Simulation summary

| Crystal | Space group | Functional | Volume [Å³ per atom] | experiment |
|---|---|---|---|---|
| Li3Pd2 | R-3m | rev-vdW-DF2 | 13.7 | - |
| cesium americium oxide CsAmO4 | P21/c | DFT (r2SCAN) | 18.0 | - |
| magnesium rhodium boride Mg2Rh2B | Cmce | DFT (r2SCAN) | 14.0 | - |
| terbium iron antimonide Tb5Fe12Sb7 | P4/mmm | DFT (r2SCAN) | 20.5 | - |
| mercury beryllium selenide HgBeSe2 | I-42d | DFT (r2SCAN) | 22.4 | - |
| ordered RuSe0.5S1.5 | R-3 | DFT (r2SCAN) | 15.6 | - |
| calcium magnesium titanium oxide CaMg30TiO32 | P4/mmm | r2SCAN+U | 9.5 | - |
| magnesium tantalum sulfide MgTa2S4 | Pnnm | DFT (r2SCAN) | 17.9 | - |
| barium niobium oxide Ba5Nb3O11 | P4/mmm | DFT (r2SCAN) | 15.5 | - |
| TiWC2 | R-3m | DFT-PBEsol | 10.1 | - |
| K3SrHf2W2O12 | P-4m2 | r2SCAN+rVV10 | 12.9 | - |
| NaAl4Mo3Re4O27 | Pmc21 | DFT (r2SCAN) | 12.9 | - |
| lithium manganese cobalt antimonide Li3Mn4Co5Sb4 | P-43m | DFT (r2SCAN) | 13.7 | - |
| sodium yttrium selenide NaY3Se4 | Cmmm | DFT (r2SCAN) | 24.2 | - |
| TmOBr | P4/nmm | r2SCAN+D4 | 19.8 | - |
| Tl2HgInO4 | P4/mmm | DFT (r2SCAN) | 15.3 | - |
| mercury titanium oxide HgTi2O5 | P-1 | r2SCANh | 19.1 | - |
| titanium tin oxide Ti9Sn4O26 | I41/amd | B3LYP | 12.3 | - |
| cadmium oxide CdO2 | Pbca | DFT (r2SCAN) | 12.6 | - |
| NiGe2 | Pnnm | DFT (r2SCAN) | 15.3 | - |
| RaSi4O9 | P321 | hybrid DFT (HSE06) | 12.0 | - |
| CsLaNi3Hf2Te6 | P31m | DFT (r2SCAN) | 35.3 | - |
| barium tin antimonide BaSn2Sb2 | R-3m | DFT (r2SCAN) | 34.9 | - |
| hafnium nitride Hf2N | P-3m1 | DFT (r2SCAN) | 15.5 | - |
| copper cobalt gallium sulfide Cu14CoGa5S20 | I-4 | DFT (r2SCAN) | 18.0 | - |
| hafnium silicide HfSi3 | Cmcm | DFT (r2SCAN) | 16.1 | - |
| intermetallic K2AuGa | R3m | r2SCAN+rVV10 | 38.5 | - |
| BaYCu11O8 | P2221 | r2SCAN+U | 14.0 | - |
| B6TeO12 | R-3 | hybrid DFT (HSE06) | 10.5 | - |
| Si3F10 | Pm | hybrid DFT (HSE06) | 19.8 | - |
| LiPdGa2 | Fm-3m | DFT (r2SCAN) | 14.2 | volume = 13.87 Å³/atom (diffraction) |
| scandium telluride ScTe2 | P-3m1 | r2SCAN+rVV10 | 30.2 | - |